Computed values

## Zn2SSe (space group Amm2, #38)
r2SCAN+rVV10 results
average volume per atom: 19.8 Å³ per atom

## Ti3Ni3Ga2B (space group Amm2)
PET-OMat-S (machine-learned potential) results
heat of formation: -0.34 eV atom⁻¹

## Cu2La2SrO6 (space group I4/mmm, #139), uniaxial strain ε = -1% along [100]
SevenNet-l3i5 (machine-learned potential) results
energy difference ΔE with respect to the unstrained lattice: 0.792 meV per atom
σ_uniaxial (tensile > 0): -1.888 GPa

## wurtzite InSb, (11-20) in-plane biaxial strain of +0.5%
GGA-PBE results
average volume per atom: 36.8 Å³ per atom
expt.: unstrained InSb (F-43m): volume = 34.12 Å³/atom (diffraction)

## VTaCN (space group P-6, #174)
PET-OMat-S (machine-learned potential) results
bulk elastic modulus: 278 GPa

## NiCdAu3Se4 (space group P-43m, #215)
GGA-PBE results
density of electronic states g(E) within roughly 0.2 eV on either side of the Fermi level: 0.716 states/eV per atom
degree of spin polarisation around E_F: -1.35 %
largest atomic spin magnetic moment: 0.511 μB

## In2AlP3 (space group I-4m2), on the lattice of In2AlAs3
HSE06@PBE results
theoretical E_gap: 1.35 eV

## NiCuAl2 (space group Cmmm)
SevenNet-l3i5 (machine-learned potential) results
lowest Γ-point phonon frequency excluding acoustic modes (imaginary reported as negative): -72.32 cm-1

## AlScY2N4 (space group Pmm2, #25)
GGA-PBE results
heat of formation: -1.43 eV atom⁻¹

## ZrPbO3 (space group I4/m, #87), in the PbTiO3 lattice
mBJ results
hole eff. mass (directional harmonic avg.): 1.113 m_e

## Ga2ZnNi (space group P-3m1, #164), pressurized to 4 GPa
PET-MAD-S 1.6 (machine-learned potential) results
lowest Γ-point phonon frequency excluding acoustic modes (imaginary reported as negative): 123.8 cm-1

## AuBr (space group Fm-3m)
optB88-vdW results
elastic stiffness coefficient c44: 4.07 GPa
polycrystalline Poisson's ratio ν (Hill average): 0.448
longitudinal acoustic velocity (polycrystalline average): 2.569 km/s
transverse elastic wave velocity in the polycrystal: 0.788 km/s
θ_D from the mean sound velocity: 91.74 K

## TiHfN (space group Cmmm, #65)
GGA-PBE results
heat of formation: -1.29 eV atom⁻¹

## AlYSc2N4 (space group Cm, #8)
GGA-PBEsol results
electron effective mass: 0.25 m_e

## SnGeTe2 (space group Cm)
r²SCAN results
theoretical E_gap: 0.30 eV

## Zn7HgS6Se2 (space group Cm, #8)
Stillinger-Weber (force field) results
remark: without LO-TO splitting
top zone-centre optical mode: 460 cm-1

## V2NdCaO5 (space group P4/mmm, #123), in the BaNdV2O5 lattice
r2SCAN+rVV10 results
remark: doubtful
magnetic moment per atom: 0.70 μB/atom

## BaPdO2 (space group P4/mmm)
GGA-PBEsol results
heat of formation: -1.61 eV atom⁻¹

## GeSi3 (space group P2/m), -0.8% biaxial strain in the (100) plane
GGA-PBEsol results
lowest Γ-point phonon frequency excluding acoustic modes (imaginary reported as negative): 75.92 cm-1

## NiCoC2O6 (space group R-3, #148)
PET-OMat-S (machine-learned potential) results
Voigt–Reuss–Hill shear modulus: 67.30 GPa
Young's modulus (Voigt–Reuss–Hill average): 170.5 GPa
elastic stiffness coefficient c11: 270.6 GPa
elastic stiffness coefficient c12: 87.01 GPa
elastic stiffness coefficient c13: 66.21 GPa
elastic stiffness coefficient c33: 159.9 GPa

## K2Hg3Si2S8 (space group C2)
r2SCAN+D3(BJ) results
average volume per atom: 24.9 Å³ per atom

## MgO (space group F-43m, #216)
rSCAN results
average volume per atom: 11.9 Å³ per atom
expt.: MgO (Fm-3m): volume = 9.35 Å³/atom (300 K, diffraction)

## SnGe3Si2N8 (space group Pm), +1.5% shear strain between [001] and [010]
HSE06@PBE results
theoretical E_gap: 3.40 eV

## CuNa2F4 (space group P21/c, #14)
PBE+U results
magnetic moment per atom: 0.14 μB/atom